1. ordered Zn$_{0.25}$Cd$_{0.75}$Te (Pmm2): AM05 harmonic mean of the directional hole effective masses 0.172 m_0
2. Si$_{3}$P$_{4}$ (P6$_{3}$/m): PET-OMat-S (machine-learned potential) softest optical mode frequency at q = 0 (negative if unstable) -113.5 cm^-1
3. NbAu (P4/nmm): optB88-vdW average volume per atom 17.9 Å³/atom
4. GaAl$_{2}$N$_{3}$ (P3m1), -2% biaxial strain parallel to (0001): MS-PBEl average volume per atom 10.5 Å³/atom
5. Ta$_{2}$MoVC$_{4}$ (Pmm2): SevenNet-l3i5 (machine-learned potential) softest optical mode frequency at q = 0 (negative if unstable) 106.3 cm^-1
6. Ga$_{4}$GeP$_{2}$Se (I$\bar{4}$2m): r2SCAN electron effective mass m* 0.33 m_0
7. EuCa$_{2}$Zn$_{2}$ (Cmmm): HSE06 bulk elastic modulus 23 GPa
8. Ca3YLu2Co6 (Cmmm): PBEsol bulk elastic modulus 75 GPa
9. Ti$_{2}$Ag (I4/mmm): r2SCAN+SOC formation energy per atom -0.06 eV atom⁻¹ [experiment: formation enthalpy = -6.901 kJ/mol, or -0.02384 eV/atom (powder, direct synthesis calorimetry)]
10. Fr2Tl2I3Br (Pm), -2% uniaxial strain along [001]: LC-ωPBE calculated band-gap energy 8.25 eV
11. SrLaPt$_{2}$Sb$_{2}$ (P$\bar{3}$m1): HSE12s average volume per atom 26.3 Å³/atom
12. Ti$_{2}$Rh (I4/mmm): PET-OMat-S (machine-learned potential) formation energy per atom -0.61 eV atom⁻¹
13. LiBaAs (P$\bar{6}$m2): WC average volume per atom 26.4 Å³/atom
14. vacancy-ordered double perovskite cesium tellurium iodide: EV93 calculated minimum direct band gap 1.862 eV
15. Nb$_{3}$Pd (Cmmm): r2SCAN average volume per atom 17.1 Å³/atom
16. Fe$_{2}$CuAl$_{3}$ (P4/mmm): LDA D(E) averaged from about 0.4 eV below to about 0.4 eV above E$_{F}$ 0.855 states/eV per atom, largest local spin magnetic moment μ$_{spin}$ 0.000 μ_B
17. SrRuTeO$_{6}$ (P312), under 20 GPa pressure: optB88-vdW largest local spin magnetic moment μ$_{spin}$ 1.422 μ_B
18. Ag2AuIn (F-43m): PBEsol+D3 D(E) averaged from about 0.2 eV below to about 0.2 eV above E$_{F}$ 0.274 states/eV per atom
19. InPS2Se2 (C2): B1WC calculated minimum direct band gap 3.180 eV
20. Li$_{2}$HgBr$_{4}$ (I$\bar{4}$2m), under 0.5 GPa pressure: HSE06 calculated minimum direct band gap 3.416 eV
21. TiNiSi$_{4}$ (R$\bar{3}$m): LDA softest optical mode frequency at q = 0 (negative if unstable) 158.3 cm^-1
22. Sc3ZrCu2 (P4/mmm), -2.4% biaxial strain in the (001) plane: PBEsol softest optical mode frequency at q = 0 (negative if unstable) 93.51 cm^-1
23. BaNi$_{3}$Li$_{2}$ (P6/mmm): HSE06 formation energy per atom 0.10 eV atom⁻¹
24. AuSbO4 (C2/c): r2SCAN modulus of rigidity (Hill average) 24.32 GPa, Young's modulus (Voigt–Reuss–Hill average) 61.02 GPa, ν$_{H}$ 0.254, polycrystalline longitudinal sound velocity 3.390 km/s, shear sound speed (polycrystalline) 1.946 km/s